CsZnBi (P213)
functional: PBE
volume: 39.8 Å³/atom

phe-BeN₄P₂
functional: optB86b-vdW
volume: 9.4 Å³/atom

Cs₂Mo₃Te₃ (P6̄m2, hexagonal)
functional: PBEsol
volume: 31.1 Å³/atom

Cu₂NaS₄V (P4̄2m, tetragonal)
functional: r²SCAN
volume: 24.6 Å³/atom

Cu₂GaMg (Fm3̄m, cubic)
functional: PBE
volume: 14.3 Å³/atom

cubic Cs3Sb (Fm-3m)
functional: r2SCAN+rVV10
volume: 46.8 Å³/atom

B₃CsH₁₂Rb₂ (Imm2, orthorhombic)
functional: PBE0
volume: 17.3 Å³/atom

TaTe₆Zr (Pm, monoclinic)
functional: r2SCAN+rVV10
volume: 28.3 Å³/atom

Al₃Li₄Zn (P4̄m2, tetragonal)
functional: r²SCAN
volume: 15.3 Å³/atom

O₃TeTl₂ (C2, monoclinic)
functional: optB86b-vdW
volume: 21.8 Å³/atom
measured: O3TeTl2 (Pban): volume 20.07 Å³/atom (diffraction)

Li₂MgPb (F4̄3m, cubic)
functional: r²SCAN
volume: 20.2 Å³/atom
measured: Li2MgPb (Fm-3m): volume 19.49 Å³/atom (diffraction)

CaH₆TcTh (F4̄3m, cubic)
functional: r²SCAN
volume: 10.8 Å³/atom

Mg₅Sn₃ (P4/nmm, tetragonal)
functional: r²SCAN
volume: 25.3 Å³/atom

HgNa₂Sn (P6₃/mmc, hexagonal)
functional: r²SCAN
volume: 27.2 Å³/atom

TiIrSn4 (P4/nbm)
functional: PBEsol
volume: 20.4 Å³/atom

BaHfO₈V₂ (P3̄m1, trigonal)
functional: r²SCAN
volume: 16.6 Å³/atom

C₃ReScTi (P6̄m2, hexagonal)
functional: r²SCAN
volume: 10.6 Å³/atom

CsPbAsO4 (C2)
functional: r²SCAN
volume: 24.4 Å³/atom

PbHgSnTe3 (R3m)
functional: r2SCAN+rVV10
volume: 34.0 Å³/atom

Ag₂BeSiTe₄ (I4̄, tetragonal)
functional: r²SCAN
volume: 28.1 Å³/atom

KAg2VS4 (I-42m)
functional: r²SCAN
volume: 23.4 Å³/atom

CrO₃Sr (P4/mmm, tetragonal)
functional: r2SCAN+rVV10
volume: 11.0 Å³/atom

CsRbMoO4 (P-3m1)
functional: r²SCAN
volume: 21.8 Å³/atom

Ga₃Pd₂Y (P6/mmm, hexagonal)
functional: LDA
volume: 16.5 Å³/atom

K2NaBa2Bi3 (I-42m)
functional: r2SCAN+rVV10
volume: 40.9 Å³/atom

Al₂ClF₂₅Sr₁₀ (Fd3̄m, cubic)
functional: r²SCAN
volume: 14.5 Å³/atom
measured: volume 14.57 Å³/atom (diffraction)

CaF₆Si (R3̄, rhombohedral)
functional: r2SCAN+rVV10
volume: 12.5 Å³/atom

F₂IRb (Pa3̄, cubic)
functional: r2SCAN+rVV10
volume: 24.7 Å³/atom

AlMg₂Y₃ (P3̄m1, trigonal)
functional: PBEsol
volume: 25.0 Å³/atom

H₂Pd₂Pt (Immm, orthorhombic)
functional: r²SCAN
volume: 10.6 Å³/atom

FO₂Os (Imma, orthorhombic)
functional: r2SCAN+rVV10
volume: 12.7 Å³/atom

B₂H₂Na₂O₅ (P2/c, monoclinic)
functional: HSE06
volume: 10.0 Å³/atom